Computed values

We ran HSE06@PBE on Cs3K3O2Br2 (#69) (keeping the Cs3Rb3O2Br2 lattice) and found that its calculated band gap is 1.70 eV.
When HfWTi2O8 (Imm2) is calculated with DFT (PBEsol), the calculated band gap is 0.00 eV.
When ordered Ga0.5Al1.5O3 (#6) is calculated with DFT-LDA, the calculated band gap is 3.26 eV. Experiment gives Ga0.5Al1.5O3 (alloy, R-3c) a band gap of 7.88 eV (film, XPS energy-loss onset).
We ran DFT (PBE) on ordered Sn0.3Si0.7 (#160) (ε_biax = -1% in the (0001) plane) and found that its calculated band gap is 0.00 eV.
When BaSnO2 (#99) is calculated with HSE06@PBE, the calculated band gap is 1.50 eV.
We ran DFT-LDA on SiCu3 (#221) and found that its calculated band gap is 0.00 eV.
We ran rSCAN on HfZrAs4 (Pmn21) (-1.5% biaxial strain in the (100) plane) and found that its calculated band gap is 0.00 eV.
When alpha-GeTe (R3m) (+3% biaxial strain in the (0001) plane) is calculated with HSE06@PBE, the calculated band gap is 0.54 eV. When unstrained GeTe (R3m) is measured, the optical gap is 0.5 eV.
We ran r²SCAN+rVV10 on PtIrGe (#216) and found that its calculated band gap is 0.00 eV.
When GeSb2SeTe3 (#44) is calculated with HSEsol, the calculated band gap is 0.00 eV.
When Ga4AlIn3P8 (#160) is calculated with HSE06 hybrid DFT, the calculated band gap is 1.96 eV.
When Ge2Sb2Se5 (#8) is calculated with HSEsol, the calculated band gap is 0.20 eV.
When Li2TiWO6 (R3) is calculated with HSEsol, the calculated band gap is 4.27 eV.
We ran DFT-LDA on SnMoO5 (Amm2) (at 15 GPa) and found that its calculated band gap is 0.00 eV.
We ran DFT (PBE) on NbWAl10 (#149) (ε_biax = +2% in the (0001) plane) and found that its calculated band gap is 0.00 eV.
We ran r2SCAN meta-GGA on Fe4STe3 (Pmm2) and found that its calculated band gap is 0.00 eV.